Computed values

At the SevenNet-0 (machine-learned potential) level, ZrNbN (zirconium niobium nitride) (space group P4/nmm, no. 129) shows a bulk modulus of 150 GPa.
At the DFT-PBEsol level, the La-Ru-Ni-Ga compound LaRu₂NiGa₄ (space group R-3m, no. 166) shows a bulk modulus of 125 GPa.
At the SevenNet-0 (machine-learned potential) level, Ba₂CaRuO₆ (barium calcium ruthenium oxide) (space group Fm-3m, no. 225) (remark: not the ground state) shows a bulk modulus of 101 GPa.
At the MACE-MPA-0+D3(BJ) (machine-learned potential) level, AgBGeO₄ (space group I-4, no. 82) shows a bulk modulus of 115 GPa.
According to SevenNet-l3i5+D3(BJ) (machine-learned potential), PdPtSn₂S₈ (palladium platinum tin sulfide) (space group P-1, no. 2) has a bulk modulus of 47 GPa.
At the PET-MAD-S 1.6 (machine-learned potential) level, MgCdSeTe (space group R3m, no. 160) shows a bulk modulus of 42 GPa.
At the DFT-r2SCAN level, PbCdSn₂Se₄ (lead cadmium tin selenide) (space group Pmmm, no. 47) shows a bulk modulus of 56 GPa.
At the PET-OMat-S (machine-learned potential) level, Zr4Cu4Si3GeAs4 (space group I-42m) shows a bulk modulus of 124 GPa.
At the DFT-HSE06 level, Sr2PoS (space group P4/mmm) shows a bulk modulus of 38 GPa.
At the DFT (LDA) level, CsRbNaYCl₆ (space group F-43m, no. 216) shows a bulk modulus of 28 GPa.
According to PET-OMat-S (machine-learned potential), Co₄Ge₆SnSi (space group Cm, no. 8) has a bulk modulus of 122 GPa.
According to SOGGA11, Al₂SbP (space group P-4m2, no. 115) has a bulk modulus of 69 GPa.
At the MACE-MPA-0 (machine-learned potential) level, the Ti-Pd compound TiPd₈ (space group I4/mmm, no. 139) shows a bulk modulus of 163 GPa.
At the DFT-PBEsol level, YZr₄N₄ (yttrium zirconium nitride) (space group I4/m, no. 87) shows a bulk modulus of 203 GPa.
According to EAM (force field), the Ti-Mo-Pt-Al compound TiMo₅PtAl (space group Pmm2, no. 25) has a bulk modulus of 208 GPa.
At the SevenNet-0 (machine-learned potential) level, SrCa2LaNi8 (space group R3m) shows a bulk modulus of 92 GPa.
According to DFT-r2SCAN, the Sr-Pd-Au-Zn compound Sr₄Pd₃AuZn₄ (space group Pm, no. 6) has a bulk modulus of 58 GPa.
According to DFT-PBEsol, Rb₃AuBr₂ (rubidium gold bromide) (space group Immm, no. 71) has a bulk modulus of 13 GPa.
As measured, Li (Im-3m) has a bulk modulus of 11.6 GPa (experimental value quoted from Kittel's table). At the DFT-PBEsol level, body-centered cubic Li shows a bulk modulus of 14 GPa.
According to SevenNet-0 (machine-learned potential), CaCo4In6 (space group I-42m) has a bulk modulus of 61 GPa.
According to MACE-MPA-0 (machine-learned potential), the Cr-Co-Ir compound Cr₉CoIr₂ (space group Immm, no. 71) has a bulk modulus of 167 GPa.
According to PET-MAD-S 1.6 (machine-learned potential), HfZr₂TiN₄ (hafnium zirconium titanium nitride) (space group P3m1, no. 156) has a bulk modulus of 233 GPa.
At the DFT-PBEsol level, the Zr-Al-Pb compound Zr₅AlPb₂ (space group I4/mcm, no. 140) shows a bulk modulus of 110 GPa.
At the DFT-PBEsol level, B4P2AsSb (space group R3m) shows a bulk modulus of 140 GPa.